| Formula | Space group | Method | Average volume per atom [Å³ per atom] | experiment |
|---|---|---|---|---|
| LaPd2In | P63/mmc | r²SCAN+rVV10 | 21.7 | volume = 21.84 Å³/atom (293 K, diffraction) |
| Cd3Se2S | #36 | r²SCAN+rVV10 | 27.2 | - |
| Ge3TeSe2 | #156 | r²SCAN+rVV10 | 24.2 | - |
| Al3FeLu2 | #166 | r²SCAN | 18.3 | - |
| Fe3Pt4Al | P4/mmm | r²SCAN | 14.0 | - |
| SnTe | #63 | r²SCAN+rVV10 | 31.7 | SnTe (Fm-3m): volume = 31.11 Å³/atom (diffraction) |
| Co5Si3 | P63/mcm | r²SCAN | 10.9 | - |
| ZnY3N | #62 | r²SCAN | 21.3 | - |